Simulation summary

Task: estimate the r2SCAN+rVV10 result for a (110)-oriented Zn2TiO4 surface (P4322).
Answer: ionization potential 6.16 eV

Q: What does r2SCAN give for a (11-20)-oriented Mg7Zn4GeO12 surface (P3m1)?
A: The surface formation energy is 1.51 J/m^2.

Q: What does r2SCAN+rVV10 give for a (310)-oriented BaCeO3 surface (Pm-3m) (remark: perhaps lowered by a distortion)?
A: The surface formation energy is 1.01 J/m^2.

Task: estimate the r2SCAN result for a (01-12)-oriented AgAsSe2 surface (R-3m) (remark: perhaps lowered by a distortion).
Answer: surface formation energy 0.20 J/m^2

Q: What does r2SCAN give for Er3Ni6Si2 (Im-3m) (remark: 4f moments left out)?
A: The magnetic moment is 0.00 μ_B/atom.

Q: What does the study of a defect (r2SCAN, against HSE06's band edges, with one trapped carrier's self-interaction removed) give for a Cu-on-Al substitution in Y4Al4O11 (P1)?
A: The defect formation energy (DFE) with EF at the center of the band gap, under defect-favoring growth conditions is 1.88 eV.

Q: What does r2SCAN+D4 give for a (101)-oriented VS2I2 surface (P-1)?
A: The surface formation energy is 0.17 J/m^2.

Task: estimate the r2SCAN+rVV10 result for PbGe3Se4 (R3m).
Answer: bulk modulus 38 GPa

Q: What does the study of adsorption in HSE06+D4 (starting from r2SCAN's structures) give for the (001) surface of Ag2InGaO4 (P2/m) (slab: large) (remark: at this coverage)?
A: The HSE06-D4 adsorption energy of CO is -1.33 eV.

Task: estimate the r2SCAN result for LiNi9O10 (P-1).
Answer: maximum local magnetic moment 1.59 μB, spontaneous magnetization 0.07 T, spin polarization ratio at the Fermi energy (absolute value) 99 % and energy of the lowest non-ferromagnetic order relative to the ferromagnetic state -107 meV per magnetic atom

Q: What does r2SCAN+rVV10 give for La3AsTe3 (P21/m)?
A: The cell volume per atom is 36.7 A^3/atom.

Q: What does HSE06 give for tetragonal TlInSe2 (I4/mcm)?
A: The cell volume per atom is 29.1 A^3/atom.
In experiments on it, the volume is 27.90 Å³/atom (diffraction).

Task: estimate the RPBE result for a (100)-oriented Fe4Ir surface (I4/m).
Answer: RPBE-calculated hydrogen adsorption energy ΔE_H* -0.48 eV, RPBE adsorption energy of CO -1.392 eV and difference in adsorption energy (H minus CO) calculated with the RPBE functional 0.91 eV

Q: What does r2SCAN give for the (021) surface of K2Cu5Te5 (Cmcm)?
A: The WF is 3.64 eV.

Q: What does r2SCAN give for V5CAs3 (P63/mcm) (no spin)?
A: The ΔHf is -0.50 eV per atom.

Task: estimate the HSE06 result for Bi2O2(SO3) (P1).
Answer: computed lowest direct bandgap 3.92 eV

Q: What does RPBE give for the (105) surface of Mn2Pd3 (I4/mmm) (remark: on (105), next to Mn and Pd)?
A: The RPBE energy barrier for O2 dissociation from the molecularly adsorbed state is 0.159 eV, the RPBE energy of O2 fragments coadsorbed on neighboring sites is -2.54 eV and the ETS for O2 dissociation in RPBE is -1.23 eV.

Task: estimate the the study of a defect (r2SCAN, against HSE06's band edges) result for Cu on Cd's site in Cd4OS3 (Pmn21).
Answer: defect formation energy (DFE) with EF at the center of the band gap, under defect-favoring growth conditions 1.05 eV

Task: estimate the r2SCAN result for ScNiIn (Pmma).
Answer: cell volume per atom 17.8 A^3/atom

Q: What does r2SCAN give for a (100)-oriented ordered Hf0.75Zr0.25C surface (Pm-3m) (slab: large)?
A: The E_ads(O) from r2SCAN is -0.17 eV.

Task: estimate the r2SCAN result for Ta4Ni9Cu3 (Pmm2).
Answer: bulk modulus 230 GPa

Task: estimate the r2SCAN result for CaNb2Ir2 (I4/mmm).
Answer: ΔHf -0.55 eV per atom

Task: estimate the DD-r2SCANH with spin-orbit coupling result for Zn2Ti3O8 (P63mc).
Answer: offset of the lowest direct gap above the band gap computed with DD-r²SCANH 0.07 eV

Q: What does r2SCAN give for a neutral Mg vacancy in Mg2Rh (I4/mmm)?
A: The vacancy-induced change in total magnetic moment is 0.00 μB.

Task: estimate the r2SCAN result for ordered Hf0.5Ti0.5N (P4/mmm).
Answer: ΔHf -1.91 eV per atom

Q: What does the study of a defect (r2SCAN+rVV10, against HSE06's band edges, with one trapped carrier's self-interaction removed) give for Au on Cd's site in CdZn4Te5 (P3m1)?
A: The defect formation energy (DFE) with EF at the center of the band gap, under defect-favoring growth conditions is 0.22 eV.

Q: What does r2SCAN give for Ba3Ta2O7 (I4/mmm)?
A: The ρ is 8.15 g cm⁻³, the atomisation energy per atom is 6.58 eV per atom and the electronic DOS g(EF) is 0.23 per eV per atom.

Q: What does r2SCAN+U give for Ca2CoSbO6 (P21/c)?
A: The ΔHf is -2.30 eV per atom.

Q: What does r2SCAN give for a (110)-oriented Ba8Sr8ZrTi15O48 surface (I4mm)?
A: The surface formation energy is 1.16 J/m^2.

Q: What does r2SCAN give for TlScS2 (P63/mmc)?
A: The cell volume per atom is 23.2 A^3/atom.

Task: estimate the r2SCAN result for a (0001)-oriented Zr2N2S surface (P-3m1).
Answer: surface formation energy 1.14 J/m^2

Task: estimate the r2SCAN+rVV10 result for Sn2Te3 (R-3m).
Answer: ρ 6.47 g cm⁻³, energy relative to the most stable decomposition products -1 meV per atom, atomisation energy per atom 3.09 eV per atom and electronic DOS g(EF) 0.45 per eV per atom